anatase TiO2 (I41/amd) by AM05 → volume per atom 11.4 Å³/atom; vs observed: volume = 12.01 Å³/atom (diffraction)